HSE06 run on NaSrAs (No. 189) finished: calculated band gap = 1.6 eV
r²SCAN run on Tl2SnCl6 (Fm-3m) finished: heat of formation = -1.2 eV per atom
r²SCAN run on Ti6IrCu (No. 200) finished: calculated band gap = 0.0 eV
r²SCAN+U run on Cs3NiO2(O2) (No. 11) (remark: the magnetic order is undecided) finished: largest site-resolved magnetic moment = 0.75 μB, volume magnetization μ0M = 0.06 T, abs((N_↑ − N_↓)/(N_↑ + N_↓)) at EF = 100 %, ferromagnetic stabilization energy relative to the lowest competing magnetic order = 2 meV per magnetic atom
GGA-PBEsol run on CuP2O6 (No. 98) finished: mass density = 1.51 g cm⁻³
PET-OMat, quasi-harmonic to first order, on a structure that the potential relaxed and DFT didn't run on Th4Pa3Ru3 (No. 186) finished: orientationally averaged coefficient of linear thermal expansion α at 300 K from a machine-learned interatomic potential = 11.8 ppm/K, average coefficient of linear thermal expansion between 300 and 1000 K from a machine-learned interatomic potential = 12.0 ppm/K, Grüneisen γ (300 K, ML potential) = 1.64, (∂P/∂T)_V at 300 K from a machine-learned interatomic potential = 2.62 MPa/K, lattice thermal expansion coefficient (1/a)(da/dT) at 300 K with an ML potential = 14.2 ppm/K, b-axis CTE at 300 K (ML potential) = 14.2 ppm/K
GGA-PBE run on tetragonal YNbO4 finished: mass density = 5.37 g cm⁻³, E_hull (compound itself excluded from the hull) = 2 meV per atom, cohesion energy = 7.11 eV per atom [experiment: density = 5.7 g/cm³ (fergusonite, tetragonal, natural mineral)]
r²SCAN+rVV10 run on Tl3CdF5 (No. 12) finished: mass density = 7.89 g cm⁻³, E_hull (compound itself excluded from the hull) = 50 meV per atom, cohesion energy = 3.48 eV per atom
r²SCAN run on Zr6ZnGa3 (No. 38) finished: heat of formation = -0.5 eV per atom
r²SCANh run on La2H4Te (No. 164) finished: calculated smallest direct band-gap energy Eg,dir = 1.90 eV, mass density = 5.87 g cm⁻³
r²SCAN+rVV10 run on Na3Ni11Co3O28 (P1) (remark: the magnetic order is undecided) finished: largest site-resolved magnetic moment = 0.12 μB, volume magnetization μ0M = 0.01 T, abs((N_↑ − N_↓)/(N_↑ + N_↓)) at EF = 9 %
r²SCANh run on BaMg2Sb2 (P-3m1) finished: calculated band gap = 1.6 eV
r²SCAN run on KFe4S5 (No. 12) finished: mean atomic volume = 24 Å³ per atom
r²SCAN run on beta-tin Ge (I41/amd) finished: mean atomic volume = 19 Å³ per atom [experiment: Ge (Fd-3m): volume = 22.63 Å³/atom (diffraction)]
r²SCAN+rVV10 run on KCuSb2Se4 (No. 63) finished: heat of formation = -0.5 eV per atom
r²SCAN run on La2NiMnO6 (No. 225) finished: mean atomic volume = 11 Å³ per atom
r²SCAN run on YCu3S3 (No. 148) finished: K0 = 84 GPa
a learned potential, at 300 K with vibrations, on a structure that the potential relaxed and DFT didn't run on Sr2Cr(BO3)2 (No. 12) finished: vibrationally corrected equilibrium volume at 300 K (machine learning interatomic potential) = 11.88 Å³ per atom
r²SCAN run on Co9Pd (No. 38) finished: mean atomic volume = 11 Å³ per atom
r²SCAN run on Zn(OH)2·3H2O (P1) finished: mean atomic volume = 8 Å³ per atom
GGA-PBE run on ordered Cs0.5Li0.5Au (No. 119) finished: mass density = 7.10 g cm⁻³, E_hull (compound itself excluded from the hull) = 222 meV per atom, cohesion energy = 2.32 eV per atom, density of states at the Fermi level = 0.01 per eV per atom
r²SCAN+rVV10 run on Sn2IF3 (No. 63) finished: shear modulus = 13 GPa, modulus of elasticity in tension = 33 GPa
r²SCAN+U run on Sr2NiTaO6 (No. 87) finished: mass density = 7.03 g cm⁻³, E_hull (compound itself excluded from the hull) = 31 meV per atom, density of states at the Fermi level = 0.08 per eV per atom
r²SCAN run on BaFeAsH (No. 129) finished: heat of formation = -0.7 eV per atom
r²SCAN+U, with Eu²⁺ and U = 5 eV run on Eu3(OH)F5 (No. 8) finished: energy gap Eg including the 4f states at the r2SCAN+U level = 2.12 eV
HSE06 run on RaLu2O4 (No. 63) finished: mean atomic volume = 16 Å³ per atom
r²SCAN run on B2O3 (No. 43) finished: heat of formation = -2.5 eV per atom [experiment: B2O3 (phase not stated): formation enthalpy = -1273.5 kJ/mol, or -2.6398 eV/atom (298.15 K)]
r²SCAN+U fit to orders run on LiCo2CrO4 (No. 10), transition: Curie finished: Curie-Weiss temperature from energy mapping = 204 K, spin-wave bandwidth (total-energy mapping method) = 78 meV, Dsw (energy-mapping method) = 78 meV Å²
r²SCAN+rVV10 run on ordered ZrBr1.5Cl1.5 (No. 189) finished: mean atomic volume = 29 Å³ per atom
r²SCAN+rVV10 run on HfTeSe (No. 12) finished: mean atomic volume = 28 Å³ per atom
r²SCAN+rVV10 run on MgV4S5 (No. 2) finished: calculated smallest direct band-gap energy Eg,dir = 1.08 eV
r²SCANh run on ZnInGaSe4 (No. 82) finished: total magnetic moment per atom = 0.0 Bohr magnetons per atom